First-principles data

Compound, Space group, System, Theory, Remark, Highest phonon wavenumber at q = 0 (without LO–TO splitting) [cm^-1], lab value
Ba3Sr3Te2Se4, #5, -, r²SCAN, without LO-TO splitting, 144, -
low cristobalite (SiO2), -, biaxially strained by +0.5% in the (001) plane, r²SCAN, without LO-TO splitting, 1205, "unstrained SiO2 (P41212): highest zone-centre phonon = 1196 cm⁻¹ (powder, infrared spectroscopy)"
Zn2Y2Cu2As3P, Cm, +2% biaxial strain in the (001) plane, GGA-PBEsol, without LO-TO splitting, 291, -
TiSi3O8, #47, -, r²SCAN, without LO-TO splitting, 946, -
Sn4CGe3, P-4m2, -, PET-OMat-S (machine-learned potential), without LO-TO splitting, 411, -
K2NiF4-type Ca2SiO4, I4/mmm, +4.5% shear strain between [001] and [100], WC, without LO-TO splitting, 756, -
Be4Se3O, #215, at the lattice parameters of Be4S3O, r²SCAN, without LO-TO splitting, 744, -
CuAuZnGeSe4, I-4, -, PET-MAD-S 1.6 (machine-learned potential), without LO-TO splitting, 233, -
Ru3Al, Fm-3m, on the lattice of Fe3Al, MACE-MPA-0 (machine-learned potential), without LO-TO splitting, 368, -
Ta2V3, #69, P = 8 GPa, HSE, without LO-TO splitting, 279, -
Tl2Pb2S3, #12, biaxially strained by -1% in the (001) plane, rVV10, without LO-TO splitting, 237, -
BaH4O2BrCl, #8, -, GGA-PBEsol, without LO-TO splitting, 3408, -
MoPt2-type VPt2, -, -, HSEsol, without LO-TO splitting, 247, -
orthorhombic InS, -, -, rev-vdW-DF2, without LO-TO splitting, 312, "highest zone-centre phonon = 317.6 cm⁻¹ (single crystal, 300 K, Raman scattering)"
Rb2KTlCl4, #10, -, PET-OMat-S (machine-learned potential), without LO-TO splitting, 145, -
Hf2TiTe6, P-3m1, -, rev-vdW-DF2, without LO-TO splitting, 243, -